DFT results

| compound | space group | case | theory | remark | computed smallest direct gap [eV] | observed |
|---|---|---|---|---|---|---|
| monoclinic WMoS₃Se | No. 8 | atomically thin sheet, N = 2 layers | DFT-LDA | - | 1.313 | - |
| α-PtO₂ | No. 186 | - | DFT (PBEsol) | - | 1.813 | - |
| Bi2Te3 | R-3m | sheet, 1 layer | DFT-LDA | - | 1.253 | bulk Bi2Te3 (R-3m): smallest direct gap 0.18 eV |
| hexagonal InAlO₃ | No. 194 | - | r2SCAN+rVV10 | - | 3.361 | - |
| orthorhombic GeSe | - | atomically thin sheet, N = 3 layers | DFT-LDA | - | 0.863 | GeSe (Pnma): smallest direct gap 1.52 eV (nanostructure, 4 layers, diffuse reflectance) |
| delafossite AgAlO₂ | No. 166 | - | HSE06@PBE | - | 4.164 | - |
| orthorhombic ordered Ge₀.₂₅Si₀.₇₅(110) | No. 63 | slab thickness 6.3 Å, H-passivated | DFT (PBE) | - | 1.418 | - |
| trigonal Ca₂PbF₆(101̄0) | No. 164 | 3.5 Å thick | DFT (PBE) | - | 4.572 | - |
| tetragonal CaHBr | No. 129 | - | r2SCAN+D3(BJ) | - | 4.463 | - |
| scheelite-type ZrSiO₄ | - | - | HSE06 hybrid DFT | - | 6.060 | - |
| orthorhombic HgSO₄ | No. 31 | atomically thin sheet, layer number N = 1 | DFT-LDA | - | 2.180 | - |
| ordered Mg₀.₅Zn₀.₅O | - | (001) slab, thickness ≈ 11 Å, Hg substituted for the outermost Zn | HSE06 hybrid DFT | - | 2.785 | - |
| PbFCl-type SrFI | - | atomically thin sheet, N = 2 layers | r2SCAN+D4+SOC | - | 4.694 | - |
| Ge2N2O | Cmc21 | (010) surface, 5.8 Å film | DFT (PBEsol) | - | 1.529 | - |
| NaBiS₂ | - | (112̄0) slab, ~8 Å slab cut parallel to the {110} planes of the cubic parent structure | DFT (PBE) | - | 1.970 | - |
| α-quartz GeO₂(0001) | - | 9.5 Å thick | HSE06@PBE | - | 5.477 | bulk GeO2 (hexagonal, quartz type, P3121): band gap 6.6 eV |
| monoclinic ZrSnSSe₃ | No. 8 | atomically thin sheet, N = 2 layers | HSE06@PBE | - | 1.813 | - |
| GeSb2STe3 | R3m | sheet, 1 layer | HSE06 hybrid DFT | - | 0.677 | - |
| 2H β-GaSe | - | atomically thin sheet, N = 2 layers | HSE06@PBE | - | 2.395 | bulk GaSe (P63/mmc): smallest direct gap 1.97 eV (powder, diffuse reflectance) |
| orthorhombic Si₂CN₄ | No. 41 | - | HSE06@PBE | - | 5.810 | - |
| monoclinic ordered Ga₀.₇₅Al₀.₂₅As(010) | No. 8 | 4.0 Å thick | PBE0@PBE | - | 3.228 | Ga0.75Al0.25As (alloy, F-43m): band gap 1.81 eV (film, 300 K, direct, reflectivity) |
| R8 Sn | R-3 | (11-20) surface, 12.7 Å film, hydrogen-capped | RPBE+D3 | doubtful: the gap is so narrow that the bands may be crossed or inverted | 0.285 | bulk Sn (α, Fd-3m): band gap 0.0 eV (0 K) |
| monoclinic ordered Sn₀.₂₅Si₀.₇₅ | No. 12 | - | HSE06@PBE | - | 0.860 | - |
| trigonal InAlPAs(112̄0) | No. 156 | 4.1 Å thick | rev-vdW-DF2 | - | 1.986 | - |